First-principles data

PbSb2O6-type strontium metaantimonate in P-31m, No. 162 | PBE | lowest ω_opt(Γ) (< 0 if imaginary): 118.4 cm⁻¹
ordered Cd0.5Hg0.5S in P3m1, No. 156 | PET-OMAD-S (machine-learned potential) | lowest ω_opt(Γ) (< 0 if imaginary): 28.81 cm⁻¹
zinc telluride, uniaxial strain ε = +3% along [111] | vdW-DF-C09 | electron effective mass: 0.08 m_e [measured: unstrained ZnTe (cubic, F-43m): electron mass 0.122 m_e]
Hg in P6/mmm | r2SCAN (remark: without LO-TO splitting) | maximum zone-center phonon frequency (no LO-TO splitting): 62 cm⁻¹
B2 TiRu, +1% (001) biaxial strain, out-of-plane dimension fixed | MACE-MPA-0 (machine-learned potential) | elastic strain energy: 4.866 meV/atom | average of the two in-plane principal stresses (tension taken as positive): 5.202 GPa
WMoN in R3m, No. 160 | r2SCAN | electron-phonon resistivity at 300 K: 34.9 μΩ cm
zinc-blende BP in F-43m | PBEsol | incompressibility: 170 GPa [measured: bulk modulus 172 GPa]
rock-salt lead selenide in Fm-3m, No. 225 | PBEsol | incompressibility: 54 GPa [measured: bulk modulus 54.1 GPa (298 K)]
Li2O in Fm-3m, +2% biaxial strain in the (001) plane, other dimensions held | LDA | directionally averaged hole effective mass (harmonic mean): 1.314 m_e | elastic strain energy: 4.061 meV/atom | average of the two in-plane principal stresses (tension taken as positive): 4.727 GPa
antifluorite Li2Se in Fm-3m, at 6 GPa | vdW-DF-cx | cell volume per atom: 15.9 Å³/atom [measured: Li2Se (Fm-3m) at ambient pressure: volume 18.05 Å³/atom (diffraction)]
KO3Br in R3m, +3.6% biaxial strain in the (0001) plane | WC | electron effective mass: 0.72 m_e
ordered Ga0.5Al0.5N in R3m, No. 160 | PBEsol | cell volume per atom: 10.9 Å³/atom